DFT results

ε-InSe (P-6m2), +1.6% uniaxial strain along [0001]
functional: r2SCAN+D3(BJ)
calculated smallest direct gap: 0.949 eV
observed: unstrained InSe (P-6m2): band gap 1.31 eV (4 K, near-band-edge photoluminescence peak)